Calculated properties

Crystal, Space group, expt., Theory, Remark, Result
Cu3Au-type Pt₃Sc, -, volume 15.45 Å³/atom (diffraction), r2SCAN+D3, -, V/N 15.5 Å³ per atom
hexagonal AlCe₃, -, "a = 7.05, c = 5.462 Å (α, A3)", PBE+D3, -, a-axis lattice constant 6.610 angstrom; c-axis lattice parameter 5.084 angstrom
GdPdBi, F-43m, -, DFT (PBE), in its own antiferromagnetic order, magnetic moment per atom 0.00 μ_B/atom
GaV4S8, F-43m, "GaV4S8 (R3m): ordered moment 0.3 μB (for V, the larger of two sites' moments, at 1.5 K, by neutron diffraction, on a powder)", DFT (PBEsol), -, spin magnetic moment of V 0.00 μ_B
B20 OsSi, -, formation enthalpy -65.2 kJ/mol (298 K), DFT (PBE), -, formation energy per atom -0.35 eV/atom
Re2P, Pnma, bulk modulus 304 GPa (powder), DFT (r2SCAN), -, bulk modulus B 316 GPa
Co₂GeMn, No. 225, "ordered moment 0.93 μB (for Co, XMCD), ordered moment 3.25 μB (for Mn, XMCD)", DFT-LDA, -, spin magnetic moment of Co 1.04 μ_B; spin magnetic moment of Mn 2.83 μ_B
β-Si₂Th, -, "formation enthalpy -174.1 kJ/mol (hexagonal, 298 K)", DFT (PBEsol), -, formation energy per atom -0.68 eV/atom
monoclinic double perovskite NbO₆Sr₂Y, -, -, DFT (PBE), -, electronic dielectric constant 4.58
C15 Rh₂Sm, -, formation enthalpy -197 kJ/mol (by direct synthesis calorimetry), optB86b-vdW, -, formation energy per atom -0.70 eV/atom
Ga₄Mn, No. 229, -, hybrid DFT (HSE06), in its own antiferromagnetic order, magnetic moment per atom 0.00 μ_B/atom
Al₂CuO₄, No. 227, -, BEEF-vdW, -, spin magnetic moment of Cu 0.61 μ_B
Bi₂Cl₈Hg₃S₂, No. 12, band gap 3.26 eV (optical measurement), "HSE06, corrected for spin-orbit coupling", -, theoretical band gap E_g 3.52 eV
cubic Laves phase HoPt₂, -, a = 7.591 Å (powder X-ray diffraction), r2SCAN0, -, a-axis lattice constant 7.572 angstrom
Cs-I, -, "a = 6.141 Å (cI2, 298 K)", revPBE, -, a-axis lattice constant 6.373 angstrom
chalcopyrite AgAlSe₂, No. 122, -, revPBE, -, formation energy per atom -0.60 eV/atom
Fe₃Y, No. 166, "a = 5.133, c = 24.6 Å (PuNi3 type)", r2SCANh, -, a-axis lattice constant 5.244 angstrom; c-axis lattice parameter 24.510 angstrom
monoclinic CaO₅Si₂, -, "a = 6.342 Å (single crystal, single-crystal X-ray diffraction at room pressure, on the paper's own axes)", r2SCAN+D4, -, a-axis lattice constant 6.331 angstrom; cell length b 8.377 angstrom; c-axis lattice parameter 6.544 angstrom; angle β between lattice vectors a and c 113.23 degrees
beta-UO3, P21, "formation enthalpy -292.6 kcal/mol (β, 298 K, solution calorimetry)", optB86b-vdW, -, formation energy per atom -3.06 eV/atom
L21 GaHfNi₂, -, a = 6.045 Å (diffraction), DFT (PBEsol), -, a-axis lattice constant 6.002 angstrom
spinel CdCr₂O₄, No. 227, volume 11.34 Å³/atom (diffraction), vdW-DF2, -, V/N 12.3 Å³ per atom
CsCl-type AgLa, No. 221, -, DFT (r2SCAN), -, formation energy per atom -0.26 eV/atom
HoIr, No. 221, -, r2SCAN0, in its own antiferromagnetic order; 4f moments left out, magnetic moment per atom 0.00 μ_B/atom
Cl₂CuO₂Sr₂, No. 139, -, r2SCAN+D4, -, theoretical minimum direct band gap 1.25 eV